Simulation summary

Compound & Symmetry & Case & Theory & Result & experiment \\
\hline
ordered Mg$_{0.5}$Cd$_{0.5}$Se & No. 31 & - & GGA-PBEsol & lattice parameter along the a axis 4.260 Å; lattice parameter b 8.487 Å; unit-cell parameter c 6.008 Å; ρ$_{calc}$ 4.505 g/cc; average distance from each atom to its closest neighbor 2.585 Å; smallest interatomic separation 2.568 Å & - \\
ordered Sn$_{0.2}$Si$_{0.8}$C & No. 156 & nitrogen-on-carbon substitution (site 3 of 5), 1 in every 20 substituted & DFT-LDA & lattice parameter along the a axis 3.158 Å; unit-cell parameter c 12.95 Å; avg. dopant–NN distance (4 neighbors) 1.946 Å; relative change in volume per atom -0.470 % & - \\
CoNi2Fe3 & P3m1 & Pt substituting for Ni (next to 2 Co, 9 Fe and 3 Ni), 8.33% Pt & GGA-PBEsol & lattice parameter along the a axis 3.959 Å; unit-cell parameter c 4.875 Å; avg. dopant–NN distance (14 neighbors) 2.628 Å; relative change in volume per atom 1.567 % & - \\
Bi$_{2}$FeAlO$_{6}$ & No. 146 & Cd$_{\mathrm{Bi}}$ defect (site 2 of 2), on 1 of 6 sublattice sites & GGA-PBE & lattice parameter along the a axis 5.477 Å; unit-cell parameter c 13.50 Å; avg. dopant–NN distance (6 neighbors) 2.394 Å; relative change in volume per atom -4.693 % & - \\
AuGaTe$_{2}$ & No. 160 & - & GGA-PBEsol & lattice parameter along the a axis 4.449 Å; unit-cell parameter c 21.11 Å; ρ$_{calc}$ 7.186 g/cc; average distance from each atom to its closest neighbor 2.651 Å; smallest interatomic separation 2.598 Å & - \\
CHfNNb & No. 160 & - & DFT-LDA & lattice parameter along the a axis 3.146 Å; unit-cell parameter c 15.51 Å & - \\
kyanite (Al$_{2}$O$_{5}$Si) & No. 2 & germanium-on-aluminum substitution (site 3 of 4), 1 in every 8 substituted & r²SCAN & lattice parameter along the a axis 5.643 Å; lattice parameter b 7.188 Å; unit-cell parameter c 7.932 Å; avg. dopant–NN distance (6 neighbors) 2.047 Å; relative change in volume per atom 3.228 % & - \\
tetragonal γ-AlLiO$_{2}$ & - & magnesium-on-lithium substitution, 25% Mg-doped & GGA-PBEsol & lattice parameter along the a axis 5.278 Å; unit-cell parameter c 6.364 Å; avg. dopant–NN distance (4 neighbors) 2.038 Å; relative change in volume per atom 5.954 % & - \\
Li$_{2}$O$_{6}$OsPt & No. 148 & - & GGA-PBE & lattice parameter along the a axis 5.137 Å; unit-cell parameter c 13.35 Å & - \\
Sc3InAl2N6 & C2/m & - & GGA-PBEsol & lattice parameter along the a axis 13.41 Å; lattice parameter b 3.118 Å; unit-cell parameter c 6.177 Å; ρ$_{calc}$ 5.099 g/cc; average distance from each atom to its closest neighbor 2.115 Å; mean bond length at the In site for 6-fold coordination 2.244 Å & - \\
ordered HfS$_{0.5}$Se$_{1.5}$ & No. 156 & at a (0001) biaxial strain of -2% & PBE+D3(BJ) & lattice parameter along the a axis 3.612 Å; unit-cell parameter c 12.10 Å & - \\
ordered Hf$_{0.25}$Zr$_{0.75}$N & No. 44 & - & r²SCAN & lattice parameter along the a axis 3.176 Å; lattice parameter b 10.94 Å; unit-cell parameter c 5.502 Å; ρ$_{calc}$ 8.830 g/cc; average distance from each atom to its closest neighbor 2.275 Å; smallest interatomic separation 2.267 Å & - \\
α-Sr & - & lanthanum substitutional, 6.25% La-doped & GGA-PBE & lattice parameter along the a axis 5.975 Å; avg. dopant–NN distance (12 neighbors) 4.168 Å; relative change in volume per atom -2.012 % & - \\
ordered Ge$_{0.25}$Si$_{0.75}$O$_{2}$ & No. 81 & boron-on-silicon substitution (site 2 of 2), 1 in every 6 substituted & GGA-PBE & lattice parameter along the a axis 4.898 Å; unit-cell parameter c 7.441 Å; avg. dopant–NN distance (4 neighbors) 1.471 Å; relative change in volume per atom -5.260 % & - \\
AsGaIn$_{3}$P$_{3}$ & No. 8 & - & r²SCAN & lattice parameter along the a axis 15.29 Å; lattice parameter b 4.126 Å; unit-cell parameter c 7.148 Å & - \\
TiNiCu & I4mm & - & DFT-LDA & lattice parameter along the a axis 3.059 Å; unit-cell parameter c 7.708 Å; ρ$_{calc}$ 7.832 g/cc; average distance from each atom to its closest neighbor 2.491 Å; smallest interatomic separation 2.483 Å & - \\
ordered Ba$_{0.5}$Sr$_{0.5}$Si$_{2}$ & No. 119 & - & GGA-PBEsol & lattice parameter along the a axis 4.497 Å; unit-cell parameter c 13.92 Å; ρ$_{calc}$ 3.979 g/cc; average distance from each atom to its closest neighbor 2.634 Å; smallest interatomic separation 2.310 Å & - \\
LaRhGe3 & I4mm & - & r²SCAN & lattice parameter along the a axis 4.434 Å; unit-cell parameter c 10.09 Å; ρ$_{calc}$ 7.695 g/cc; average distance from each atom to its closest neighbor 2.589 Å; smallest interatomic separation 2.409 Å & a = 4.423 Å (single crystal, 300 K, single-crystal X-ray diffraction) \\
Nb$_{3}$Si$_{6}$Ti$_{7}$ & No. 189 & - & r²SCAN & lattice parameter along the a axis 7.484 Å; unit-cell parameter c 5.103 Å & - \\
PdNiGeSi & Pmn21 & - & GGA-PBE & lattice parameter along the a axis 3.477 Å; lattice parameter b 5.535 Å; unit-cell parameter c 6.016 Å; ρ$_{calc}$ 7.626 g/cc; average distance from each atom to its closest neighbor 2.391 Å; smallest interatomic separation 2.349 Å & - \\
hcp Cu & - & zinc substitutional, 6.25% Zn-doped, under -1.2% (0001) epitaxial strain & GGA-PBEsol & lattice parameter along the a axis 2.501 Å & - \\
Au2CuSn3 & P-31m & Ga substituting for Au (site 1 of 3), 8.33% Ga & GGA-PBE & lattice parameter along the a axis 7.561 Å; unit-cell parameter c 5.432 Å; avg. dopant–NN distance (8 neighbors) 2.840 Å; relative change in volume per atom 0.473 % & - \\
B2 InPd & - & silver-on-indium substitution, 1 in every 16 substituted & GGA-PBEsol & lattice parameter along the a axis 3.240 Å; avg. dopant–NN distance (8 neighbors) 2.870 Å; relative change in volume per atom -0.705 % & - \\
Ga$_{2}$NP & No. 156 & aluminum-on-gallium substitution (next to 1 N), 1 in every 18 substituted & GGA-PBEsol & lattice parameter along the a axis 3.502 Å; unit-cell parameter c 5.839 Å; average distance from the dopant site to its nearest neighbor 1.878 Å; relative change in volume per atom -0.056 % & - \\